DFT results

lead aluminum zirconium oxide (PbAl<sub>2</sub>ZrO<sub>6</sub>) (R32) by HSE => calculated minimum direct energy gap 3.924 eV
GaAl<sub>4</sub>PSb<sub>4</sub> (R3m) by HSE => calculated minimum direct energy gap 0.793 eV
VSe<sub>2</sub> (vanadium(IV) selenide) (P-3m1), antiferromagnetic order between adjacent (10-11) planes by rev-vdW-DF2 => DOS near E<sub>F</sub> (about ±0.4 eV) 0.688 states/eV per atom, largest local magnetic moment (spin contribution) 0.000 μB, energy relative to the ferromagnetically initialized configuration 2.71 meV per V atom
Sc<sub>4</sub>AsTeSe<sub>3</sub> (P1), Cm site ordering by HSE => calculated energy gap 0.00 eV
calcium yttrium selenide (CaYSe<sub>2</sub>) (P6<sub>3</sub>/mmc) by SevenNet-l3i5 (machine-learned potential) => Voigt–Reuss–Hill shear modulus 24.15 GPa, Young's modulus (Voigt–Reuss–Hill average) 62.97 GPa, relative total energy (R-3m phase taken as zero) 40.22 meV atom⁻¹, ν<sub>H</sub> 0.303, aggregate compressional wave velocity V<sub>P</sub> 4.277 km/s, speed of sound (shear waves, polycrystal) 2.272 km/s
C<sub>10</sub>H<sub>8</sub>Cl<sub>2</sub>AgI<sub>2</sub>N<sub>2</sub> (P-1), biaxially strained by -1.2% in the (001) plane by HSE06+D3(BJ) => cell volume per atom 13.3 A^3/atom
HfWSiGe (P2<sub>1</sub>/m), using the HfTiSiGe cell parameters by r²SCAN => calculated energy gap 0.00 eV
WSiSe (P4/nmm) by rev-vdW-DF2 => enthalpy of formation -0.11 eV atom⁻¹
L10 AuCu, biaxially strained by -3% in the (100) plane by r²SCAN+SOC => cell volume per atom 14.4 A^3/atom; vs experimental value: unstrained AuCu (P4/mmm): volume 14.39 Å³/atom (diffraction)
bcc Fe (Im-3m), spins 120° spiral by GGA-PBEsol => ⟨d<sub>NN</sub>⟩ 2.412 Å
Mn-Co-Ga compound MnCo<sub>3</sub>Ga<sub>2</sub> (P-3m1), under 3 GPa pressure by r²SCAN => DOS near E<sub>F</sub> (about ±0.4 eV) 0.592 states/eV per atom, spin polarization near E<sub>F</sub> 20.64 %, largest local magnetic moment (spin contribution) 3.218 μB
Pd-Li compound Pd<sub>8</sub>Li (I4/mmm) by r²SCAN+rVV10 => DOS near E<sub>F</sub> (about ±0.2 eV) 1.197 states/eV per atom
ferroelectric orthorhombic zirconium(IV) oxide by GGA-PBEsol => calculated minimum direct energy gap 3.955 eV; vs experimental value: ZrO2 (monoclinic, P21/c): smallest direct gap 5.3 eV (electron energy loss spectroscopy)
HfSTe (F-43m) by GGA-PBEsol => bulk modulus 39 GPa
magnesium cadmium telluride (MgCd<sub>2</sub>Te<sub>3</sub>) (C2) by GGA-PBEsol (remark: doubtful) => m<sub>h</sub>* (harmonic average over directions) 0.370 m0
Ti-Co-Al compound Ti<sub>4</sub>CoAl<sub>3</sub> (Cm), biaxially strained by +0.5% in the (001) plane by r²SCAN => cell volume per atom 15.4 A^3/atom
delta-molybdenum mononitride (P6<sub>3</sub>mc) by GGA-PBEsol => enthalpy of formation -0.60 eV atom⁻¹; vs experimental value: MoN (phase not stated): formation enthalpy -70 kJ/mol
B<sub>5</sub>Al<sub>3</sub>N<sub>4</sub>As<sub>4</sub> (R3m) by PET-OMAD-S (machine-learned potential) => minimum optical phonon frequency ω<sub>min</sub> at the Γ point (imaginary modes negative) -95.27 cm^-1
H<sub>4</sub>Pb<sub>2</sub>CuO<sub>4</sub>I<sub>2</sub> (P4mm) by LC-ωPBE => net spin moment 0.08 μ_B/atom
Rh-Pd-Ni-Ga compound RhPdNi<sub>2</sub>Ga<sub>2</sub> (P4mm) by PET-OMat-S (machine-learned potential) => cell volume per atom 13.6 A^3/atom
Mn-Pt-Pd-Ni compound Mn<sub>3</sub>PtPdNi<sub>7</sub> (Pmmm) by GGA-PBEsol => net spin moment 1.17 μ_B/atom
Pt5GaAs (P4/mmm) by rVV10 => enthalpy of formation -0.28 eV atom⁻¹
Ga8As7Sb (I-42m) by GFN1-xTB (tight binding) => cell volume per atom 24.7 A^3/atom
lead beryllium sulfide (Pb<sub>3</sub>Be<sub>2</sub>S<sub>5</sub>) (I4/mmm) by HISS+SOC => calculated energy gap 0.54 eV
SrSi2-type barium silicide, (001) in-plane biaxial strain of +1.5%, no out-of-plane cell relaxation by GGA-PBEsol => minimum optical phonon frequency ω<sub>min</sub> at the Γ point (imaginary modes negative) 52.68 cm^-1
Ir-Ag-Zn compound Ir<sub>2</sub>AgZn<sub>5</sub> (I4/mmm), +0.5% axial strain in the [100] direction by MS0 => DOS near E<sub>F</sub> (about ±0.2 eV) 0.385 states/eV per atom
Hf3Rh2AuAl3 (P-62m) by GGA-PBEsol => cell volume per atom 17.1 A^3/atom
potassium indium bismuth bromide (K<sub>2</sub>InBiBr<sub>6</sub>) (R3) by TM => m<sub>h</sub>* (harmonic average over directions) 0.339 m0
C<sub>5</sub>H<sub>10</sub>CdN<sub>4</sub>O<sub>4</sub>S<sub>2</sub> (P2<sub>1</sub>2<sub>1</sub>2<sub>1</sub>), under 6 GPa pressure by r²SCAN+D3(BJ) => maximum first-shell bond length around carbon 1.322 Å, volume change -15.93 %
Co5Fe3 (Cmmm) by GGA-PBEsol (remark: doubtful) => DOS near E<sub>F</sub> (about ±0.2 eV) 1.001 states/eV per atom, largest local magnetic moment (spin contribution) 2.651 μB
zirconium hafnium tungsten nitride (Zr<sub>4</sub>HfWN<sub>6</sub>) (C2/m) by HSE => enthalpy of formation -1.25 eV atom⁻¹
Sc-In-Al-Ga compound Sc<sub>8</sub>In<sub>2</sub>AlGa (Imm2), biaxially strained by +1.5% in the (100) plane by r²SCAN => maximum first-shell bond length around aluminum 3.261 Å, lattice strain Δd/d<sub>0</sub> of the (100) planes -1.080 %